At the PBEsol level, tetragonal Cd5 S2 Se2 Te1 [I-4m2] shows a lattice constant a of 4.303 Å, a cell parameter along the c axis of 30.20 Å, a D<sub>calc</sub> of 5.416 g/cm³, a mean nearest-neighbour distance of 2.600 Å and a smallest interatomic separation of 2.552 Å.
When LiNbF6 (R-3) is measured, a = 5.318, c = 13.586 Å (299 K, synchrotron powder XRD). At the PBEsol level, LiNbF6 [R-3] shows a lattice constant a of 5.516 Å and a cell parameter along the c axis of 13.57 Å.